PBEsol run on Ag-Cu-Al compound AgCuAl6 (Cmmm, no. 65) finished: ρ(300 K) = 5.0 μΩ-cm
PBEsol run on scandium tin carbide (Sc6Sn2C) (P-3m1, no. 164) finished: ρ(300 K) = 76.3 μΩ-cm
r2SCAN run on Y4GaPS2 (P2/m, no. 10) finished: ρ(300 K) = 31.7 μΩ-cm
r2SCAN run on Mg-Rh-Ni compound Mg4RhNi (P4/mmm, no. 123) finished: ρ(300 K) = 7.2 μΩ-cm
r2SCAN run on Sr-Pd-Cu compound SrPdCu4 (P-6m2, no. 187) finished: ρ(300 K) = 8.5 μΩ-cm
PBEsol run on WMo2Al (P42/mmc) finished: ρ(300 K) = 20.0 μΩ-cm
r2SCAN run on Cu-Sn compound Cu3Sn (I4/mmm, no. 139) finished: ρ(300 K) = 5.7 μΩ-cm [lab value: Cu3Sn (Cmcm): resistivity 8.93 μΩ cm (polycrystal, 295 K, van der Pauw)]
r2SCAN run on Nb-Mo compound Nb3Mo4 (R-3m, no. 166) finished: ρ(300 K) = 5.1 μΩ-cm
PBEsol run on V (Im-3m), -0.75% uniaxial strain along [111] finished: ρ(300 K) = 24.4 μΩ-cm [lab value: unstrained V (bcc, Im-3m): resistivity 20 μΩ cm (300 K)]
r2SCAN run on Y-Cu-Zn-Al compound YCuZnAl (R3m, no. 160) finished: ρ(300 K) = 23.2 μΩ-cm
PBEsol run on Ta5VCN5 (P3m1, no. 156) finished: ρ(300 K) = 24.1 μΩ-cm
PBEsol run on Mg-Sc-In compound MgSc2In (Pmmm, no. 47) finished: ρ(300 K) = 31.7 μΩ-cm